In6GaP5As2 (#107), +2.4% (001) biaxial strain by WC (remark: doubtful: the average over energy may be far from the value at the Fermi level itself, and can even change the other way) -> density of states within about 0.4 eV of the Fermi level 0.476 states/eV per atom
Y2Ni2SiTe (#160), -3% (0001) biaxial strain, out-of-plane dimension fixed by DFT-LDA -> calculated band gap 0.33 eV
In2GaAlO6 (#146), uniaxial strain ε = +3% along [11-20] by GGA-PBEsol -> energy relative to the unstrained cell 7.374 meV/atom, uniaxial stress, positive in tension 7.644 GPa
Cd3Hg2Zn2Te7 (R3m), +1.5% biaxial strain in the (0001) plane by GGA-PBE (remark: doubtful: the gap is so narrow that the bands may be crossed or inverted) -> calculated smallest direct gap 0.017 eV
Pt2Al3 (#164) by GGA-PBEsol -> density of states within about 0.2 eV of the Fermi level 0.172 states/eV per atom
VO2 (Pnma), +1.8% shear strain between [100] and [001] by GGA-PBEsol -> net magnetic moment 0.33 μB/atom
cubic Laves phase NaAu2, -1% (001) biaxial strain by r²SCAN -> calculated band gap 0.00 eV
ordered Ge2.5Sn0.5N4 (#82) by PET-OMat-S (machine-learned potential) -> lowest optical phonon at the zone centre (negative if imaginary) 106.5 cm⁻¹
Y12Ni6Pb (Im-3) by GGA-PBE -> volume 24.3 Å³/atom
tellurium-I, +3.6% [0001] uniaxial strain, lateral dimensions fixed by r2SCAN+rVV10 (remark: without LO-TO splitting) -> highest zone-center phonon frequency 133 cm-1; vs observed: unstrained Te (P3221): highest zone-centre phonon = 141 cm⁻¹ (Raman at room temperature)
Fe3Ag (#221) by r²SCAN -> volume 13.5 Å³/atom
NbSiC2 (P63mc) by PET-OMat-S (machine-learned potential) -> shear modulus (Hill average) 77.72 GPa, Young's modulus (Hill average) 204.4 GPa, elastic constant C11 327.1 GPa, elastic constant C12 128.5 GPa, elastic constant C13 83.69 GPa, elastic constant C33 409.9 GPa
AlSc3O6 (Cm) by GGA-PBEsol -> formation energy -3.49 eV/atom
KLiTa2O6 (#155) by GGA-PBE -> hole mass (harmonic mean over directions) 2.173 m_e
CaZn3O4 (#156) by LAK (remark: doubtful: it includes the strain energy of another functional's geometry) -> formation energy -2.04 eV/atom
AuIn4 (I4/mmm) by r²SCAN -> density of states within about 0.2 eV of the Fermi level 0.391 states/eV per atom
Ba2AlTaO6 (Fm-3m) by MACE-MPA-0 (machine-learned potential) -> lowest optical phonon at the zone centre (negative if imaginary) 133.0 cm⁻¹
WMoSeTe3 (#156), -1.5% (0001) biaxial strain by rev-vdW-DF2 -> lowest optical phonon at the zone centre (negative if imaginary) 25.16 cm⁻¹
Fe2P-type Pd2Ge, +1.5% (0001) biaxial strain by GGA-PBEsol -> lattice constant a 6.803 Å, lattice constant c 3.307 Å, density 10.73 g/cm³, mean distance to the nearest neighbour 2.536 Å, shortest distance from Ge to its first shell of neighbours 2.488 Å, longest distance from Ge to its first shell of neighbours 2.681 Å; vs observed: unstrained Pd2Ge (Fe2P type, P-62m): a = 6.712, c = 3.408 Å, density = 10.69 g/cm³ (X-ray density)
SrMgHfTiO6 (#216), pressure: 8 GPa by HSEsol -> calculated band gap 3.15 eV
rock-salt InSe (Fm-3m) by PET-OMat-S (machine-learned potential) (remark: without LO-TO splitting) -> highest zone-center phonon frequency 86 cm-1; vs observed: InSe (gamma (layered), R3m): highest zone-centre phonon = 227 cm⁻¹ (Raman)
Hf3ZrTa2N6 (#5), uniaxial strain ε = -1.2% along [001] by PET-OMAD-S (machine-learned potential) -> volume 11.0 Å³/atom
FeCoNi2 (#25), uniaxial strain ε = +0.5% along [001] by DFT-LDA -> volume 10.2 Å³/atom
scandium sesquioxide (#167), pressure: 2 GPa by r²SCAN -> hole mass (harmonic mean over directions) 1.358 m_e